hcp Pr: calculated and measured properties

Volume
- calculated, DFT-r2SCAN: 36.97 Å³/atom
- expt.: 34.51 Å³/atom (diffraction)